{"formula": "In2Cd", "sg": "#139", "case": "lattice fixed to that of Hg2Cd", "xc": "DFT (PBEsol)", "remark": "doubtful", "average nearest-neighbor distance [Å]": 2.903}
{"formula": "TaVSe5", "sg": "#107", "xc": "DFT (PBEsol)", "crystal density [g/cm3]": 4.098, "average nearest-neighbor distance [Å]": 2.336, "a-axis lattice constant [Å]": 6.580, "lattice constant c [Å]": 11.73, "⟨d⟩ from the Se site to its 2 NNs [Å]": 2.389}
{"formula": "MgZnSe2", "sg": "#115", "xc": "DFT (PBE)", "remark": "without LO-TO splitting", "highest Γ-point phonon frequency [1/cm]": 294}
{"formula": "SnSi11", "sg": "#8", "xc": "GFN1-xTB (tight binding)", "remark": "without LO-TO splitting", "highest Γ-point phonon frequency [1/cm]": 460}
{"formula": "PdCo5", "sg": "#187", "xc": "DFT-LDA", "enthalpy of formation [eV atom⁻¹]": 0.1}
{"formula": "MoReS3Se", "sg": "#156", "xc": "PBE+D3(BJ)", "average DOS within approximately ±0.2 eV of the Fermi level [states/eV per atom]": 0.407}
{"formula": "In2GaAlN4", "sg": "#156", "case": "(0001) in-plane biaxial strain of +0.5%", "xc": "HSE06@PBE", "calculated Eg^dir [eV]": 1.522}
{"formula": "ZrGeO4", "sg": "#166", "case": "lattice fixed to that of ZrHfO4", "xc": "DFT (PBEsol)", "calculated Eg^dir [eV]": 1.573}
{"formula": "Mo2NiCo", "sg": "P3m1", "xc": "DFT (r2SCAN)", "crystal density [g/cm3]": 9.568, "average nearest-neighbor distance [Å]": 2.541, "a-axis lattice constant [Å]": 2.685, "lattice constant c [Å]": 8.605, "⟨d⟩ from the Ni site to its 12 NNs [Å]": 2.614}
{"formula": "CdO", "sg": "#216", "xc": "DFT (PBE)", "enthalpy of formation [eV atom⁻¹]": -1.0, "experiment": "CdO (fcc, Fm-3m): formation enthalpy -258.2 kJ/mol, or -1.338 eV/atom (298 K)"}
{"formula": "CoMn3O7", "sg": "#148", "xc": "PBE+U", "mean atomic volume [Å3/atom]": 11}
{"formula": "VCl2", "sg": "C2/m", "case": "+1.5% biaxial strain in the (001) plane", "xc": "optB88-vdW", "magnetic moment per atom [μ_B/atom]": 0.0}
{"formula": "YLuSi2O7", "sg": "C2", "case": "-0.75% biaxial strain in the (001) plane", "xc": "PBE0@PBE", "calculated Eg^dir [eV]": 7.490}
{"formula": "MoReS2Te2", "sg": "#6", "xc": "DFT-LDA", "calculated E_gap [eV]": 0.0}
{"formula": "Li3NbS4", "sg": "#215", "case": "(001) in-plane biaxial strain of +2.25%", "xc": "DFT (PBEsol)", "energy difference ΔE with respect to the unstrained lattice [meV per atom]": 2.189, "average in-plane normal stress (+ tensile, − compressive) [GPa]": 0.675}
{"formula": "FeCoB", "sg": "Pbcm", "case": "+1.5% uniaxial strain along [001]", "xc": "DFT (PBE)", "maximum first-shell bond length around boron [Å]": 2.178, "mean ε_trans [%]": -0.438}
{"formula": "B20 CoSi", "sg": "#198", "xc": "DFT (PBEsol)", "aggregate compressional wave velocity VP [km/s]": 7.750, "transverse acoustic velocity vT in polycrystalline form [km/s]": 4.319, "Debye temperature from elastic constants [K]": 653.0, "experiment": "Debye temperature 625 K (B20, from elastic constants)"}
{"formula": "Zr10Al6O", "sg": "#162", "case": "(11-20) in-plane biaxial strain of -1.2%", "xc": "DFT (PBE)", "mean atomic volume [Å3/atom]": 19}
{"formula": "Fe2O3", "sg": "#167", "case": "(0001) in-plane biaxial strain of -1%", "xc": "DFT (PBEsol)", "mean atomic volume [Å3/atom]": 8, "experiment": "unstrained Fe2O3 (R-3c): volume 10.06 Å³/atom (diffraction)"}
{"formula": "Sb2Se2Te", "sg": "#160", "case": "(0001) in-plane biaxial strain of +1%", "xc": "PBE+D3", "energy difference ΔE with respect to the unstrained lattice [meV per atom]": 1.428, "average in-plane normal stress (+ tensile, − compressive) [GPa]": 0.796}
{"formula": "Te", "sg": "#152", "xc": "RPBE", "bulk modulus B0 [GPa]": 20, "experiment": "bulk modulus 24 GPa"}
{"formula": "Sc2InGaS6", "sg": "#187", "xc": "TPSS", "enthalpy of formation [eV atom⁻¹]": -1.1}
{"formula": "La2PbSnO6", "sg": "#148", "case": "-1.2% uniaxial deformation along [11-20]", "xc": "DFT (PBE)", "energy difference ΔE with respect to the unstrained lattice [meV per atom]": 0.983, "uniaxial stress σ (positive in tension) [GPa]": -1.464}
{"formula": "Ti5Nb", "sg": "#47", "case": "(010) in-plane biaxial strain of -2.4%", "xc": "DFT (PBE)", "average DOS within approximately ±0.2 eV of the Fermi level [states/eV per atom]": 1.696, "average in-plane normal stress (+ tensile, − compressive) [GPa]": -0.270}
{"formula": "MnSe2", "sg": "#205", "xc": "r²SCAN+rVV10", "remark": "not the ground state", "average DOS within approximately ±0.4 eV of the Fermi level [states/eV per atom]": 0.538, "spin polarization P close to the Fermi level [%]": -8.03, "maximum spin magnetic moment on a single atom [μB]": 3.141, "experiment": "MnSe2 (cubic, Pa-3): ordered moment 5 μB (for Mn, 4.2 K)"}
{"formula": "MoS2", "case": "sheet", "xc": "DFT (PBE)", "CBM depth below vacuum [eV]": 4.1}
{"formula": "TiCoSi", "sg": "#189", "case": "(0001) in-plane biaxial strain of -0.5%", "xc": "DFT (PBE)", "relative change in the (0001) interplanar spacing [%]": 0.467}
{"formula": "ScTiN2", "sg": "#59", "xc": "RPBE", "enthalpy of formation [eV atom⁻¹]": -1.6}
{"formula": "Mn2ZnHgSb4", "sg": "#164", "xc": "DFT (r2SCAN)", "remark": "not the ground state", "magnetic moment per atom [μ_B/atom]": 0.8}
{"formula": "PtCu3Al6", "sg": "#6", "case": "+2% uniaxial deformation along [001], cell otherwise fixed", "xc": "DFT (PBEsol)", "calculated E_gap [eV]": 0.0}
{"formula": "CdBeSeTe", "sg": "#156", "xc": "PET-OMAD-S (machine-learned potential)", "enthalpy of formation [eV atom⁻¹]": -0.3}
{"formula": "InAl5P6", "sg": "#156", "xc": "DFT (PBE)", "mean atomic volume [Å3/atom]": 22}